{"formula": "Ta3Cu", "sg": "P4/mmm", "xc": "PET-OMat-S (machine-learned potential)", "remark": "without LO-TO splitting", "highest-frequency Γ mode without LO–TO splitting [1/cm]": 179}
{"formula": "NiCo2Al3", "sg": "P4/mmm, No. 123", "xc": "GGA-PBEsol", "density of electronic states g(E) within roughly 0.2 eV on either side of the Fermi level [states/eV per atom]": 0.594}
{"formula": "Ba2AgCu", "sg": "R3m, No. 160", "case": "-1% biaxial strain in the (11-20) plane", "xc": "HISS", "atomic volume [Å³/atom]": 40}
{"formula": "RbNa2SbO4", "sg": "I-42m, No. 121", "case": "+3% biaxial strain in the (001) plane", "xc": "r2SCAN+D3(BJ)", "static relative permittivity": 7}
{"formula": "MgAgCl3", "sg": "R-3, No. 148", "case": "+4.5% biaxial strain in the (0001) plane", "xc": "r²SCAN", "theoretical density [g cm⁻³]": 3.425, "mean nearest-neighbour (NN) spacing [Å]": 2.548, "distance from chlorine to the closest atom in its first coordination shell [Å]": 2.546, "largest Cl–ligand distance in the first coordination shell [Å]": 2.557, "relative change in the (0001) interplanar spacing [%]": -5.118}
{"formula": "Rb2AcBiS4", "sg": "P2/m, No. 10", "xc": "r²SCAN", "a [Å]": 7.447, "length of lattice vector b [Å]": 4.320, "c-axis lattice parameter [Å]": 8.096, "theoretical density [g cm⁻³]": 4.926, "mean nearest-neighbour (NN) spacing [Å]": 3.022, "lattice angle β of the conventional cell [°]": 107.9}
{"formula": "Zr2FeZn3", "sg": "R-3m, No. 166", "xc": "LDA", "magnetization M [μ_B/atom]": 0.0}
{"formula": "ferroelectric orthorhombic hafnium dioxide", "case": "-1% uniaxial strain along [010]", "xc": "GGA-PBEsol", "atomic volume [Å³/atom]": 11, "lab value": "unstrained HfO2 (P21/c): volume = 11.53 Å³/atom (diffraction)"}
{"formula": "ZrTe (zirconium monotelluride)", "sg": "P4/nmm, No. 129", "case": "+1.2% biaxial strain in the (001) plane", "xc": "optB88-vdW", "lowest optical-branch frequency at the BZ center (negative for an imaginary mode) [1/cm]": 52.65}
{"formula": "VNbRh6", "sg": "P4/mmm, No. 123", "xc": "r²SCAN", "phonon contribution to the basal-plane electrical resistivity at 300 K [μΩ-cm]": 10.52, "c-axis electron-phonon resistivity at 300 K [μΩ-cm]": 10.20, "EPC constant λ": 0.282, "electron MFP at 300 K [nm]": 10.75}
{"formula": "Be5NbO6", "sg": "C2/m", "xc": "MS-PBEl", "ΔHf [eV/atom]": -1.8}
{"formula": "TiRuGa", "sg": "P-62m, No. 189", "xc": "PET-OMat-S (machine-learned potential)", "B0 [GPa]": 170}
{"formula": "La2AuAg3", "sg": "Pmm2", "case": "at 1 GPa", "xc": "r²SCAN", "remark": "without LO-TO splitting", "highest-frequency Γ mode without LO–TO splitting [1/cm]": 162}
{"formula": "MgB2GeN4", "sg": "I-42m, No. 121", "xc": "M06-2X", "computed VBM–CBM gap [eV]": 7.3}
{"formula": "Ga5As2Sb3", "sg": "Imm2", "xc": "r²SCAN", "atomic volume [Å³/atom]": 26}
{"formula": "TiPt", "sg": "Cmcm", "xc": "GGA-PBEsol", "a [Å]": 2.824, "length of lattice vector b [Å]": 9.982, "c-axis lattice parameter [Å]": 4.397, "theoretical density [g cm⁻³]": 13.02, "mean nearest-neighbour (NN) spacing [Å]": 2.588}
{"formula": "CuMnAs", "sg": "P4/nmm", "xc": "HSE", "remark": "not the ground state; doubtful: it relaxed to a cell whose proportions differ from the given one's by over 8%", "density of electronic states g(E) within roughly 0.2 eV on either side of the Fermi level [states/eV per atom]": 0.162, "spin polarisation near the Fermi level [%]": 7.59, "largest on-site spin moment [μB]": 4.543, "lab value": "CuMnAs (tetragonal Cu2Sb type, P4/nmm): ordered moment = 3.6 μB (film, for Mn, 300 K, neutron diffraction)"}
{"formula": "Mo6CuAg", "sg": "Pm-3, No. 200", "xc": "r²SCAN", "atomic volume [Å³/atom]": 15}
{"formula": "CrC", "sg": "Fm-3m", "case": "+1.6% biaxial strain in the (110) plane, other dimensions held", "xc": "SOGGA", "magnetization M [μ_B/atom]": 0.4}
{"formula": "Ca2Pd4SiGeAs2", "sg": "Amm2, No. 38", "xc": "GGA-PBEsol", "ΔHf [eV/atom]": -0.8}
{"formula": "TiPt6Pd", "sg": "P4/mmm, No. 123", "case": "at 10 GPa", "xc": "HSE", "atomic volume [Å³/atom]": 14}
{"formula": "WMoO6", "sg": "R3m", "case": "at 2 GPa", "xc": "r²SCAN", "computed minimum vertical band gap [eV]": 2.330}
{"formula": "IrNiSi2", "sg": "Pmn21", "xc": "PET-OMat-S (machine-learned potential)", "ΔHf [eV/atom]": -0.6}
{"formula": "TaPd", "sg": "P4/nmm, No. 129", "case": "+1.6% uniaxial strain along [100]", "xc": "HISS", "atomic volume [Å³/atom]": 16}
{"formula": "Ru4AlGa3", "sg": "Im-3m, No. 229", "xc": "LDA", "vL (polycrystal) [km/s]": 6.199, "transverse sound velocity vt of the polycrystalline aggregate [km/s]": 3.291, "Debye temperature ΘD from the average sound velocity [K]": 465.4}
{"formula": "BaSb2As2O11", "sg": "R-3m, No. 166", "xc": "HSE", "remark": "doubtful: two programs disagree under PBEsol", "computed VBM–CBM gap [eV]": 3.0}
{"formula": "rhombohedral perovskite lanthanum aluminum oxide", "case": "+2.4% uniaxial strain along [1-100]", "xc": "HSE", "computed VBM–CBM gap [eV]": 4.9, "lab value": "unstrained LaAlO3 (perovskite, R-3c): band gap = 5.6 eV"}
{"formula": "CdSc4P4S", "sg": "R3m, No. 160", "xc": "TASK", "harmonic average of the effective mass of holes over crystal directions [m_0]": 2.652}
{"formula": "Au3Cu", "sg": "I4/mmm, No. 139", "case": "+2.4% biaxial strain in the (100) plane, other dimensions held", "xc": "GGA-PBEsol", "density of electronic states g(E) within roughly 0.2 eV on either side of the Fermi level [states/eV per atom]": 0.286, "average electron speed at the Fermi level [10⁵ m/s]": 11.02, "E(ε) − E(0) [meV per atom]": 18.08, "average in-plane stress (tensile positive) [GPa]": 7.213}
{"formula": "YSc4AlN6", "sg": "Pmmm, No. 47", "xc": "LDA", "ΔHf [eV/atom]": -2.1}
{"formula": "SrLuZn2Si2", "sg": "P-3m1", "xc": "r²SCAN", "ρ(300 K) [μΩ-cm]": 48}
{"formula": "K2CdSnS4", "sg": "I-42m, No. 121", "case": "+0.5% biaxial strain in the (110) plane", "xc": "PET-MAD-S 1.6 (machine-learned potential)", "E(ε) − E(0) [meV per atom]": 0.221, "average in-plane stress (tensile positive) [GPa]": 0.300}